At the PBEsol level, antifluorite Mg2Ge (Fm-3m) shows a volume of 21.5 Å³ per atom.

According to PBEsol, L21 AlRu2Nb has a volume of 14.3 Å³ per atom. When it is measured, the volume is 14.43 Å³/atom (diffraction).

According to SevenNet-l3i5 (machine-learned potential), HgPbF3 (R3c) has a volume of 18.4 Å³ per atom.

According to PBEsol, HfSiO4 (C2) has a volume of 22.9 Å³ per atom. Experimentally, HfSiO4 (I41/amd) has a volume of 10.73 Å³/atom (diffraction).

According to LDA, Ti4GeSi3 (R3) has a volume of 14.8 Å³ per atom.

According to PET-OMat-S (machine-learned potential), Li2GeTeO6 (R3) has a volume of 9.8 Å³ per atom.

At the r2SCAN level, Li2Ag (P6/mmm) shows a volume of 16.3 Å³ per atom.

At the MACE-MPA-0+D3(BJ) (machine-learned potential) level, sodium cobalt oxide (Pmmn) shows a volume of 10.3 Å³ per atom.

According to LAK, AlNaCs2Cl6 (Fm-3m) has a volume of 26.9 Å³ per atom.

According to PBEsol, Ni3MnO4 (P2/m) (ε_biax = -1% in the (001) plane) has a volume of 9.0 Å³ per atom.

According to PBE, ordered Sc0.5In0.5N (R-3m) (-1.5% uniaxial strain parallel to [0001]) has a volume of 12.1 Å³ per atom.

At the PBEsol level, hexagonal indium nitride (ε_biax = +1.5% in the (0001) plane) shows a volume of 15.7 Å³ per atom. Measurements on unstrained InN (P63mc) find a volume of 15.39 Å³/atom (diffraction).

According to LDA, SnSi2 (I-4m2) (ε_biax = -2.25% in the (001) plane) has a volume of 23.0 Å³ per atom.

According to PET-OMat-S (machine-learned potential), In8Pd2AuAg (P422) has a volume of 22.1 Å³ per atom.

According to MS2, AlGa5N4P2 (Cm) (ε_biax = -1% in the (001) plane) has a volume of 13.5 Å³ per atom.

According to PET-OMat-S (machine-learned potential), SnTiSe4 (Cmmm) has a volume of 25.8 Å³ per atom.